* monoclinic Na$_{4}$B$_{2}$O$_{5}$ in #15, +1% (100) biaxial strain: PBE cell parameter a 10.62 angstrom, unit cell dimension b 8.149 angstrom, unit cell dimension c 6.474 angstrom, crystal density 2.444 g/cm^3, average nearest-neighbor distance 1.739 angstrom, distance from oxygen to the closest atom in its first coordination shell 1.371 angstrom; vs experimental value: Na4B2O5 (C2/c): a = 10.618, b = 8.015, c = 6.287 Å (on the paper's own axes)
* monoclinic Co-Ag-Cu compound CoAg$_{2}$Cu in #10, (010) plane strained biaxially by +1.6%, remaining dimensions unchanged: optB88-vdW near-Fermi-level density of states (DOS, window half-width ≈ 0.2 eV) 0.924 states/eV per atom, average v$_{F}$ 2.904 10⁵ m/s, electron spin polarization in an energy window around E$_{F}$ -67.06 %, largest atomic spin magnetic moment 1.539 μB
* ordered W$_{0.5}$Mo$_{0.5}$Te$_{2}$, two-dimensional structure: PBE (remark: without LO-TO splitting) highest phonon wavenumber at q = 0 (without LO–TO splitting) 276 cm^-1
* cubic Li$_{3}$Ge (lithium germanide) in #225: PBEsol crystal density 2.601 g/cm^3
* rhombohedral TaZr$_{3}$N$_{4}$ (tantalum zirconium nitride) in #166: PET-OMat-S (machine-learned potential) VRH shear modulus G 120.9 GPa, E$_{VRH}$ 313.8 GPa, c$_{11}$ 409.4 GPa, c$_{12}$ 166.7 GPa, c$_{13}$ 199.9 GPa, c$_{33}$ 372.4 GPa
* Ge3Si3N8 in P-6, -3% biaxial strain in the (0001) plane: PBEsol cell parameter a 7.598 angstrom, unit cell dimension c 3.038 angstrom, crystal density 4.529 g/cm^3, average nearest-neighbor distance 1.740 angstrom, distance from germanium to the closest atom in its first coordination shell 1.798 angstrom, longest center-to-vertex distance in the Ge coordination polyhedron 1.828 angstrom
* Rh6PbGe in P-6m2, +1.2% biaxial strain in the (0001) plane: PBE atomic volume 15.5 Å^3/atom
* PbCd4Se5 in Imm2, +0.75% biaxial strain in the (010) plane: PBE cell parameter a 4.459 angstrom, unit cell dimension b 22.62 angstrom, unit cell dimension c 6.342 angstrom, crystal density 5.459 g/cm^3, average nearest-neighbor distance 2.717 angstrom, distance from selenium to the closest atom in its first coordination shell 2.685 angstrom
* La2MnSnO6 in Fm-3m, at 10 GPa: PBE cell parameter a 7.972 angstrom, crystal density 7.177 g/cm^3, average nearest-neighbor distance 2.149 angstrom
* trigonal MgHg$_{2}$Zn$_{5}$Te$_{8}$ (magnesium mercury zinc telluride) in #156: PBE crystal density 5.798 g/cm^3, average nearest-neighbor distance 2.712 angstrom, cell parameter a 4.461 angstrom, mean Hg-site bond distance (CN = 4) 2.826 angstrom
* orthorhombic silica in #33, ε_[010] = +2.4%, uniaxial: non-SCC DFTB (tight binding) atomic volume 14.3 Å^3/atom; vs experimental value: unstrained SiO2 (P3121): volume = 12.62 Å³/atom (diffraction)
* triclinic Ge$_{2}$HfSiN$_{4}$O$_{2}$ in #1: PBE atomic volume 15.1 Å^3/atom
* MgCrO3 in Pm-3m, on the lattice of MgVO3: r²SCAN near-Fermi-level density of states (DOS, window half-width ≈ 0.2 eV) 0.757 states/eV per atom, electron spin polarization in an energy window around E$_{F}$ 100 %, largest atomic spin magnetic moment 1.967 μB
* tetragonal MgCaZn$_{2}$O$_{4}$ (magnesium calcium zinc oxide) in #111: PBE atomic volume 13.5 Å^3/atom
* LaScTa2O8 in I-4: MACE-MPA-0 (machine-learned potential) formation enthalpy -3.30 eV/atom
* trigonal MgCd$_{4}$ZnS$_{6}$ (magnesium cadmium zinc sulfide) in #156, +1.2% (10$\bar{1}$0) biaxial strain: PET-MAD-S 1.6 (machine-learned potential) atomic volume 24.2 Å^3/atom
* hexagonal InGa$_{2}$Sb$_{3}$ (indium gallium antimonide) in #186: revPBE (remark: doubtful: it includes the strain energy of another functional's geometry) formation enthalpy -0.13 eV/atom
* orthorhombic TiVSi$_{4}$ (titanium vanadium silicide) in #22: r²SCAN atomic volume 13.2 Å^3/atom
* rhombohedral PbSnS$_{2}$ (lead tin sulfide) in #160: LDA effective mass of electrons 0.39 m₀
* Ga4TeSeS2 in P3m1, No. 156, biaxially strained by -3% in the (0001) plane: PBE+D3(BJ) cell parameter a 3.662 angstrom, unit cell dimension c 16.09 angstrom, crystal density 4.883 g/cm^3, average nearest-neighbor distance 2.426 angstrom, distance from tellurium to the closest atom in its first coordination shell 2.581 angstrom, longest center-to-vertex distance in the Te coordination polyhedron 2.581 angstrom
* orthorhombic Al$_{2}$In$_{4}$P$_{3}$As$_{3}$ in #25, (001) plane strained biaxially by -3%, remaining dimensions unchanged: HSE06@PBE calculated smallest direct gap 1.701 eV
* trigonal ZnCdSSe in #156, 4 GPa: PBE (remark: without LO-TO splitting) highest phonon wavenumber at q = 0 (without LO–TO splitting) 328 cm^-1
* tetradymite-type Sb2SeTe2 in R-3m, +1.5% biaxial strain in the (0001) plane: LDA (VWN) calculated bandgap 0.00 eV; vs experimental value: unstrained Sb2SeTe2 (R-3m): band gap = 0.34 eV (296 K, optical transmission)
* InGaS3 in R3c, -0.8% biaxial strain in the (0001) plane: PET-OMAD-S (machine-learned potential) atomic volume 19.7 Å^3/atom
* tetragonal SnHfSi$_{2}$O$_{8}$ in #119, -0.5% (001) biaxial strain: LDA elastic strain energy 0.634 meV/atom, mean in-plane stress σ$_{∥}$ (positive = tensile) -1.999 GPa
* trigonal InBSb$_{2}$ in #156: SCAN near-Fermi-level density of states (DOS, window half-width ≈ 0.2 eV) 0.242 states/eV per atom, average v$_{F}$ 4.980 10⁵ m/s
* cubic strontium titanate, ε_[110] = +0.8%, uniaxial: HSE06 calculated smallest direct gap 3.573 eV; vs experimental value: unstrained SrTiO3 (cubic perovskite, Pm-3m): smallest direct gap = 3.77 eV (single crystal, 300 K, spectroscopic ellipsometry)
* hexagonal NbMoS$_{4}$ (niobium molybdenum sulfide) in #187: LDA minimum optical phonon frequency ω$_{min}$ at the Γ point (imaginary modes negative) 36.69 cm^-1
* MnFe3Co2Ni2 in Fmmm, +1% biaxial strain in the (001) plane: PBE cell parameter a 6.226 angstrom, unit cell dimension b 7.852 angstrom, unit cell dimension c 7.754 angstrom, crystal density 8.020 g/cm^3, average nearest-neighbor distance 2.486 angstrom, distance from nickel to the closest atom in its first coordination shell 2.486 angstrom
* tetragonal ordered Ga$_{0.5}$Al$_{0.5}$Sb in #115, 2 GPa: PET-OMAD-S (machine-learned potential) atomic volume 27.8 Å^3/atom
* rhombohedral Li$_{8}$HfO$_{6}$ (lithium hafnium oxide) in #148, +3.6% (0001) biaxial strain: PBEsol cell parameter a 5.637 angstrom, unit cell dimension c 15.01 angstrom, crystal density 3.980 g/cm^3, average nearest-neighbor distance 1.976 angstrom, distance from lithium to the closest atom in its first coordination shell 1.937 angstrom, longest center-to-vertex distance in the Li coordination polyhedron 2.645 angstrom
* tetragonal BaMnSb$_{2}$ (barium manganese antimonide) in #139, ε_[110] = +0.75%, uniaxial: AM05 calculated bandgap 0.00 eV